Simulation summary

AgCuGa2O4 in #187 was studied in DFT (r2SCAN), where its κ_lat along the a axis at 300 K from the phonon Boltzmann equation in r2SCAN equals 19.59 W/(m K), its r2SCAN lattice thermal conductivity κ_L in the b direction at 300 K from the phonon Boltzmann equation equals 19.59 W/(m K), its r2SCAN BTE lattice thermal conductivity along c at 300 K equals 27.65 W/(m K), its thermal-conductivity-weighted median phonon mean free path at 300 K from r2SCAN BTE calculations equals 65.0 nm, its average lattice thermal conductivity κ_L at 300 K without isotope scattering (Boltzmann transport equation, r2SCAN) equals 22.72 W/(m K) and its r2SCAN BTE 4ph share of heat-carrying phonon scattering at T = 300 K equals 10.0 %. HLuO in #62 was studied in DFT (r2SCAN), where its κ_lat along the a axis at 300 K from the phonon Boltzmann equation in r2SCAN equals 13.57 W/(m K), its r2SCAN lattice thermal conductivity κ_L in the b direction at 300 K from the phonon Boltzmann equation equals 12.87 W/(m K), its r2SCAN BTE lattice thermal conductivity along c at 300 K equals 11.39 W/(m K), its thermal-conductivity-weighted median phonon mean free path at 300 K from r2SCAN BTE calculations equals 59.0 nm, its average lattice thermal conductivity κ_L at 300 K without isotope scattering (Boltzmann transport equation, r2SCAN) equals 12.62 W/(m K) and its r2SCAN BTE 4ph share of heat-carrying phonon scattering at T = 300 K equals 6.0 %. Within DFT (r2SCAN), GeO6TeZn in #149 is found to have a κ_lat along the a axis at 300 K from the phonon Boltzmann equation in r2SCAN of 8.93 W/(m K), a r2SCAN lattice thermal conductivity κ_L in the b direction at 300 K from the phonon Boltzmann equation of 8.93 W/(m K), a r2SCAN BTE lattice thermal conductivity along c at 300 K of 5.48 W/(m K), a thermal-conductivity-weighted median phonon mean free path at 300 K from r2SCAN BTE calculations of 26.8 nm, an average lattice thermal conductivity κ_L at 300 K without isotope scattering (Boltzmann transport equation, r2SCAN) of 7.92 W/(m K) and a r2SCAN BTE 4ph share of heat-carrying phonon scattering at T = 300 K of 12.9 %. luzonite-type In0.75Ga0.25As in #215 was studied in r2SCAN+rVV10, where its κ_lat along the a axis at 300 K from the phonon Boltzmann equation in r2SCAN equals 18.07 W/(m K), its r2SCAN lattice thermal conductivity κ_L in the b direction at 300 K from the phonon Boltzmann equation equals 18.07 W/(m K), its r2SCAN BTE lattice thermal conductivity along c at 300 K equals 18.07 W/(m K), its thermal-conductivity-weighted median phonon mean free path at 300 K from r2SCAN BTE calculations equals 286.1 nm, its average lattice thermal conductivity κ_L at 300 K without isotope scattering (Boltzmann transport equation, r2SCAN) equals 18.11 W/(m K) and its r2SCAN BTE 4ph share of heat-carrying phonon scattering at T = 300 K equals 15.0 %. In experiments on In0.75Ga0.25As (alloy, F-43m), the thermal conductivity is 0.08 W/(cm K) (polycrystal, 300 K). YFe3RhAs12 in P2/c was studied in DFT (r2SCAN), where its κ_lat along the a axis at 300 K from the phonon Boltzmann equation in r2SCAN equals 2.00 W/(m K), its r2SCAN lattice thermal conductivity κ_L in the b direction at 300 K from the phonon Boltzmann equation equals 1.93 W/(m K), its r2SCAN BTE lattice thermal conductivity along c at 300 K equals 2.02 W/(m K), its thermal-conductivity-weighted median phonon mean free path at 300 K from r2SCAN BTE calculations equals 5.6 nm, its average lattice thermal conductivity κ_L at 300 K without isotope scattering (Boltzmann transport equation, r2SCAN) equals 1.99 W/(m K) and its r2SCAN BTE 4ph share of heat-carrying phonon scattering at T = 300 K equals 10.7 %. Within r2SCAN+rVV10, AlIn2Sb3 in #119 is found to have a κ_lat along the a axis at 300 K from the phonon Boltzmann equation in r2SCAN of 13.62 W/(m K), a r2SCAN lattice thermal conductivity κ_L in the b direction at 300 K from the phonon Boltzmann equation of 13.62 W/(m K), a r2SCAN BTE lattice thermal conductivity along c at 300 K of 8.02 W/(m K), a thermal-conductivity-weighted median phonon mean free path at 300 K from r2SCAN BTE calculations of 237.1 nm, an average lattice thermal conductivity κ_L at 300 K without isotope scattering (Boltzmann transport equation, r2SCAN) of 11.82 W/(m K) and a r2SCAN BTE 4ph share of heat-carrying phonon scattering at T = 300 K of 20.2 %. Within DFT (r2SCAN), Ga2O4Zn in #148 is found to have a κ_lat along the a axis at 300 K from the phonon Boltzmann equation in r2SCAN of 5.64 W/(m K), a r2SCAN lattice thermal conductivity κ_L in the b direction at 300 K from the phonon Boltzmann equation of 5.64 W/(m K), a r2SCAN BTE lattice thermal conductivity along c at 300 K of 11.77 W/(m K), a thermal-conductivity-weighted median phonon mean free path at 300 K from r2SCAN BTE calculations of 48.1 nm, an average lattice thermal conductivity κ_L at 300 K without isotope scattering (Boltzmann transport equation, r2SCAN) of 7.76 W/(m K) and a r2SCAN BTE 4ph share of heat-carrying phonon scattering at T = 300 K of 9.0 %. Measurements on Ga2O4Zn (Fd-3m) find a thermal conductivity of 22.9 W/(m K) (single crystal, 295 K, 2-omega method). Measurements on Ga2O4Zn (spinel, Fd-3m) find a thermal conductivity of 22.1 W/(m K) (single crystal, 298 K). Cs4ZnSnBi2Te2 in C2 was studied in DFT (r2SCAN), where its κ_lat along the a axis at 300 K from the phonon Boltzmann equation in r2SCAN equals 0.29 W/(m K), its r2SCAN lattice thermal conductivity κ_L in the b direction at 300 K from the phonon Boltzmann equation equals 0.29 W/(m K), its r2SCAN BTE lattice thermal conductivity along c at 300 K equals 0.46 W/(m K), its thermal-conductivity-weighted median phonon mean free path at 300 K from r2SCAN BTE calculations equals 13.5 nm, its average lattice thermal conductivity κ_L at 300 K without isotope scattering (Boltzmann transport equation, r2SCAN) equals 0.33 W/(m K) and its r2SCAN BTE 4ph share of heat-carrying phonon scattering at T = 300 K equals 10.5 %. Within DFT (r2SCAN), Ga4O8Sn in #12 is found to have a κ_lat along the a axis at 300 K from the phonon Boltzmann equation in r2SCAN of 8.95 W/(m K), a r2SCAN lattice thermal conductivity κ_L in the b direction at 300 K from the phonon Boltzmann equation of 20.32 W/(m K), a r2SCAN BTE lattice thermal conductivity along c at 300 K of 12.03 W/(m K), a thermal-conductivity-weighted median phonon mean free path at 300 K from r2SCAN BTE calculations of 56.4 nm, an average lattice thermal conductivity κ_L at 300 K without isotope scattering (Boltzmann transport equation, r2SCAN) of 13.99 W/(m K) and a r2SCAN BTE 4ph share of heat-carrying phonon scattering at T = 300 K of 5.0 %. Cd2CuGaS4 in #8 was studied in DFT (r2SCAN), where its κ_lat along the a axis at 300 K from the phonon Boltzmann equation in r2SCAN equals 2.32 W/(m K), its r2SCAN lattice thermal conductivity κ_L in the b direction at 300 K from the phonon Boltzmann equation equals 3.05 W/(m K), its r2SCAN BTE lattice thermal conductivity along c at 300 K equals 1.89 W/(m K), its thermal-conductivity-weighted median phonon mean free path at 300 K from r2SCAN BTE calculations equals 47.9 nm, its average lattice thermal conductivity κ_L at 300 K without isotope scattering (Boltzmann transport equation, r2SCAN) equals 2.49 W/(m K) and its r2SCAN BTE 4ph share of heat-carrying phonon scattering at T = 300 K equals 22.4 %. MgAl2Te4 in I-4 was studied in r2SCAN+rVV10, where its κ_lat along the a axis at 300 K from the phonon Boltzmann equation in r2SCAN equals 4.62 W/(m K), its r2SCAN lattice thermal conductivity κ_L in the b direction at 300 K from the phonon Boltzmann equation equals 4.62 W/(m K), its r2SCAN BTE lattice thermal conductivity along c at 300 K equals 6.09 W/(m K), its thermal-conductivity-weighted median phonon mean free path at 300 K from r2SCAN BTE calculations equals 75.0 nm, its average lattice thermal conductivity κ_L at 300 K without isotope scattering (Boltzmann transport equation, r2SCAN) equals 5.27 W/(m K) and its r2SCAN BTE 4ph share of heat-carrying phonon scattering at T = 300 K equals 9.0 %. In2KSe3TeTl in #127 was studied in r2SCAN+rVV10, where its κ_lat along the a axis at 300 K from the phonon Boltzmann equation in r2SCAN equals 0.49 W/(m K), its r2SCAN lattice thermal conductivity κ_L in the b direction at 300 K from the phonon Boltzmann equation equals 0.49 W/(m K), its r2SCAN BTE lattice thermal conductivity along c at 300 K equals 0.75 W/(m K), its thermal-conductivity-weighted median phonon mean free path at 300 K from r2SCAN BTE calculations equals 11.9 nm, its average lattice thermal conductivity κ_L at 300 K without isotope scattering (Boltzmann transport equation, r2SCAN) equals 0.59 W/(m K) and its r2SCAN BTE 4ph share of heat-carrying phonon scattering at T = 300 K equals 19.0 %. Within r2SCAN+rVV10, orthorhombic As2Si is found to have a κ_lat along the a axis at 300 K from the phonon Boltzmann equation in r2SCAN of 5.43 W/(m K), a r2SCAN lattice thermal conductivity κ_L in the b direction at 300 K from the phonon Boltzmann equation of 1.76 W/(m K), a r2SCAN BTE lattice thermal conductivity along c at 300 K of 42.77 W/(m K), a thermal-conductivity-weighted median phonon mean free path at 300 K from r2SCAN BTE calculations of 87.2 nm, an average lattice thermal conductivity κ_L at 300 K without isotope scattering (Boltzmann transport equation, r2SCAN) of 16.84 W/(m K) and a r2SCAN BTE 4ph share of heat-carrying phonon scattering at T = 300 K of 7.0 %. 2H-MoTe2 in P63/mmc was studied in r2SCAN+rVV10, where its κ_lat along the a axis at 300 K from the phonon Boltzmann equation in r2SCAN equals 26.13 W/(m K), its r2SCAN lattice thermal conductivity κ_L in the b direction at 300 K from the phonon Boltzmann equation equals 26.13 W/(m K), its r2SCAN BTE lattice thermal conductivity along c at 300 K equals 2.41 W/(m K), its thermal-conductivity-weighted median phonon mean free path at 300 K from r2SCAN BTE calculations equals 100.3 nm, its average lattice thermal conductivity κ_L at 300 K without isotope scattering (Boltzmann transport equation, r2SCAN) equals 19.49 W/(m K) and its r2SCAN BTE 4ph share of heat-carrying phonon scattering at T = 300 K equals 3.1 %. As measured, it has a thermal conductivity of 19 W/(m K) (single crystal, in the basal plane, 300 K, beam-offset TDTR) and a thermal conductivity of 2.5 W/(m K) (single crystal, along c, 300 K, TDTR). Within DFT (r2SCAN), ordered Cd0.5Zn0.5Se0.5S0.5 in #160 is found to have a κ_lat along the a axis at 300 K from the phonon Boltzmann equation in r2SCAN of 5.41 W/(m K), a r2SCAN lattice thermal conductivity κ_L in the b direction at 300 K from the phonon Boltzmann equation of 5.41 W/(m K), a r2SCAN BTE lattice thermal conductivity along c at 300 K of 5.76 W/(m K), a thermal-conductivity-weighted median phonon mean free path at 300 K from r2SCAN BTE calculations of 113.9 nm, an average lattice thermal conductivity κ_L at 300 K without isotope scattering (Boltzmann transport equation, r2SCAN) of 5.62 W/(m K) and a 4ph share of heat-carrying phonon scattering at T = 300 K in r2SCAN of 23 %. Within DFT (r2SCAN), LaAgO2 in R-3m is found to have a κ_lat along the a axis at 300 K from the phonon Boltzmann equation in r2SCAN of 7.70 W/(m K), a r2SCAN lattice thermal conductivity κ_L in the b direction at 300 K from the phonon Boltzmann equation of 7.70 W/(m K), a r2SCAN BTE lattice thermal conductivity along c at 300 K of 9.24 W/(m K), a thermal-conductivity-weighted median phonon mean free path at 300 K from r2SCAN BTE calculations of 33.2 nm, an average lattice thermal conductivity κ_L at 300 K without isotope scattering (Boltzmann transport equation, r2SCAN) of 8.25 W/(m K) and a r2SCAN BTE 4ph share of heat-carrying phonon scattering at T = 300 K of 14.8 %. Within DFT (r2SCAN), AlO6TeY in #163 is found to have a κ_lat along the a axis at 300 K from the phonon Boltzmann equation in r2SCAN of 12.63 W/(m K), a r2SCAN lattice thermal conductivity κ_L in the b direction at 300 K from the phonon Boltzmann equation of 12.63 W/(m K), a r2SCAN BTE lattice thermal conductivity along c at 300 K of 9.92 W/(m K), a thermal-conductivity-weighted median phonon mean free path at 300 K from r2SCAN BTE calculations of 46.0 nm, an average lattice thermal conductivity κ_L at 300 K without isotope scattering (Boltzmann transport equation, r2SCAN) of 11.83 W/(m K) and a r2SCAN BTE 4ph share of heat-carrying phonon scattering at T = 300 K of 2.2 %. ordered Cs2Hg1.5Zn1.5GeSe6 in #5 was studied in DFT (r2SCAN), where its κ_lat along the a axis at 300 K from the phonon Boltzmann equation in r2SCAN equals 0.31 W/(m K), its r2SCAN lattice thermal conductivity κ_L in the b direction at 300 K from the phonon Boltzmann equation equals 0.30 W/(m K), its r2SCAN BTE lattice thermal conductivity along c at 300 K equals 0.21 W/(m K), its thermal-conductivity-weighted median phonon mean free path at 300 K from r2SCAN BTE calculations equals 25.2 nm, its average lattice thermal conductivity κ_L at 300 K without isotope scattering (Boltzmann transport equation, r2SCAN) equals 0.27 W/(m K) and its r2SCAN BTE 4ph share of heat-carrying phonon scattering at T = 300 K equals 20.6 %. Within r2SCAN+rVV10, Br3Sc in #148 is found to have a κ_lat along the a axis at 300 K from the phonon Boltzmann equation in r2SCAN of 2.35 W/(m K), a r2SCAN lattice thermal conductivity κ_L in the b direction at 300 K from the phonon Boltzmann equation of 2.35 W/(m K), a r2SCAN BTE lattice thermal conductivity along c at 300 K of 0.69 W/(m K), a thermal-conductivity-weighted median phonon mean free path at 300 K from r2SCAN BTE calculations of 16.1 nm, an average lattice thermal conductivity κ_L at 300 K without isotope scattering (Boltzmann transport equation, r2SCAN) of 1.80 W/(m K) and a r2SCAN BTE 4ph share of heat-carrying phonon scattering at T = 300 K of 13.4 %. AgBO4Zn2 in #121 was studied in DFT (r2SCAN), where its κ_lat along the a axis at 300 K from the phonon Boltzmann equation in r2SCAN equals 7.25 W/(m K), its r2SCAN lattice thermal conductivity κ_L in the b direction at 300 K from the phonon Boltzmann equation equals 7.25 W/(m K), its r2SCAN BTE lattice thermal conductivity along c at 300 K equals 5.29 W/(m K), its thermal-conductivity-weighted median phonon mean free path at 300 K from r2SCAN BTE calculations equals 38.9 nm, its average lattice thermal conductivity κ_L at 300 K without isotope scattering (Boltzmann transport equation, r2SCAN) equals 6.76 W/(m K) and its r2SCAN BTE 4ph share of heat-carrying phonon scattering at T = 300 K equals 13.7 %. Within DFT (r2SCAN), Al2C3N6 in #167 is found to have a κ_lat along the a axis at 300 K from the phonon Boltzmann equation in r2SCAN of 12.59 W/(m K), a r2SCAN lattice thermal conductivity κ_L in the b direction at 300 K from the phonon Boltzmann equation of 12.59 W/(m K), a r2SCAN BTE lattice thermal conductivity along c at 300 K of 18.84 W/(m K), a thermal-conductivity-weighted median phonon mean free path at 300 K from r2SCAN BTE calculations of 28.8 nm, an average lattice thermal conductivity κ_L at 300 K without isotope scattering (Boltzmann transport equation, r2SCAN) of 14.69 W/(m K) and a r2SCAN BTE 4ph share of heat-carrying phonon scattering at T = 300 K of 14.8 %. Within r2SCAN+rVV10, 4H-S2Sn in #186 is found to have a κ_lat along the a axis at 300 K from the phonon Boltzmann equation in r2SCAN of 15.90 W/(m K), a r2SCAN lattice thermal conductivity κ_L in the b direction at 300 K from the phonon Boltzmann equation of 15.90 W/(m K), a r2SCAN BTE lattice thermal conductivity along c at 300 K of 1.85 W/(m K), a thermal-conductivity-weighted median phonon mean free path at 300 K from r2SCAN BTE calculations of 60.6 nm, an average lattice thermal conductivity κ_L at 300 K without isotope scattering (Boltzmann transport equation, r2SCAN) of 11.44 W/(m K) and a r2SCAN BTE 4ph share of heat-carrying phonon scattering at T = 300 K of 4.4 %. When S2Sn (P-3m1) is measured, the thermal conductivity is 3.45 W/(m K) (nanostructure, 16 nm, in the basal plane, 295 K, microfabricated thermoelectric measurement platform). Mg3ZnO4 in Pm-3m was studied in DFT (r2SCAN), where its κ_lat along the a axis at 300 K from the phonon Boltzmann equation in r2SCAN equals 23.15 W/(m K), its r2SCAN lattice thermal conductivity κ_L in the b direction at 300 K from the phonon Boltzmann equation equals 23.15 W/(m K), its r2SCAN BTE lattice thermal conductivity along c at 300 K equals 23.15 W/(m K), its thermal-conductivity-weighted median phonon mean free path at 300 K from r2SCAN BTE calculations equals 147.7 nm, its average lattice thermal conductivity κ_L at 300 K without isotope scattering (Boltzmann transport equation, r2SCAN) equals 24.03 W/(m K) and its r2SCAN BTE 4ph share of heat-carrying phonon scattering at T = 300 K equals 8.0 %. Be2GeO4 in #58 was studied in DFT (r2SCAN), where its κ_lat along the a axis at 300 K from the phonon Boltzmann equation in r2SCAN equals 14.41 W/(m K), its r2SCAN lattice thermal conductivity κ_L in the b direction at 300 K from the phonon Boltzmann equation equals 16.91 W/(m K), its r2SCAN BTE lattice thermal conductivity along c at 300 K equals 40.34 W/(m K), its thermal-conductivity-weighted median phonon mean free path at 300 K from r2SCAN BTE calculations equals 68.5 nm, its average lattice thermal conductivity κ_L at 300 K without isotope scattering (Boltzmann transport equation, r2SCAN) equals 24.65 W/(m K) and its r2SCAN BTE 4ph share of heat-carrying phonon scattering at T = 300 K equals 8.2 %.